Calculations on AlGa2P3 (space group I-4m2) with DFT (PBEsol) yield a shear modulus (Hill average) of 50.55 GPa, a Young's modulus (Hill average) of 126.7 GPa, an elastic constant C11 of 162.3 GPa, an elastic constant C12 of 32.23 GPa and an elastic constant C13 of 62.20 GPa.
With PBEsol+U, we obtain for CaCoO$_{6}$Si$_{2}$ pyroxene (uniaxial strain ∥ [010]: -1%) a magnetic moment of 0.30 μB/atom.
Calculations on VNiSi (space group P-62m) with vdW-DF-C09 (remark: not the ground state) yield a calculated band gap of 0.00 eV.
Calculations on orthorhombic Ca$_{2}$NiGaGe$_{2}$ (calcium nickel gallium germanide) (space group Pnnm) with DFT (PBE) yield a magnetic moment of 0.00 μB/atom.
Calculations on orthorhombic intermetallic ScTaPd$_{2}$Ga$_{2}$ (space group Pmc2$_{1}$) with MACE-MPA-0 (machine-learned potential) yield a volume of 16.7 Å³/atom.
Calculations on orthorhombic europium dihydride (space group Pnma) with DFT (PBEsol) yield a lattice constant a of 5.932 Å, a lattice constant b of 3.628 Å, a lattice constant c of 6.901 Å, a density of 6.886 g/cm³, a mean distance to the nearest neighbour of 2.345 Å and a shortest distance from H to its first shell of neighbours of 2.285 Å. In the lab, it shows a = 6.261, b = 3.81, c = 7.224 Å (powder X-ray diffraction, on the paper's own axes).
Calculations on orthorhombic Mn$_{4}$InAlB$_{4}$ (manganese indium aluminum boride) (space group Cmmm) with AM05 yield a density of states within about 0.2 eV of the Fermi level of 0.916 states/eV per atom, a spin polarisation near the Fermi level of 14.96 % and a largest spin moment on one atom of 0.913 μB.
With DFT-LDA, we obtain for Al2PAs (space group F-43m) (on the lattice of Ga2PAs) a calculated band gap of 1.28 eV.